HSE06 predicts that YB6 (Pm-3m) has a θ_Debye of 731 K. Experiment gives it a Debye temperature of 706 K (CaB6-type cubic, single crystal, calorimetric, low-temperature specific heat).
optB88-vdW predicts that hexagonal Laves phase Os₂La has a lattice constant a of 5.377 Å and a length of lattice vector c of 9.309 Å. In experiments on it, a = 5.419, c = 9.083 Å (MgZn2 type (C14)).